RbLaF₄ [R3̄m] by r²SCAN+U → volume 19.1 Å³/atom [expt.: RbLaF4 (Pnma): volume 16.84 Å³/atom (295 K, diffraction)]
La₃Be₂B₄ [P3̄m1], (101̄1) surface plane by r²SCAN+rVV10 → E_vac − EF 2.66 eV
PtTcP₈F₂₄ [P4̄3m] by r²SCAN+rVV10 (remark: the magnetic order is undecided) → largest atom-resolved magnetic moment 0.93 μ_B, magnetization 0.07 T
fergusonite YNbO₄ [C2/c] by DFT-LDA → net spin moment 0.00 μB/atom
Ta₂FeOsAl₂ [P4/mmm] by r²SCAN → formation energy per atom -0.20 eV/atom
CuCo₄Pd₂Te₁₂ [C2/m] by r²SCAN+rVV10 → formation energy per atom -0.22 eV/atom
Ag11V12IF72 [Pm] by HSE → calculated electronic band gap Eg with SOC included 1.06 eV
SrCaBiTaO6 [R3], (01-12) surface by r²SCAN → surface energy σ 0.99 J m-2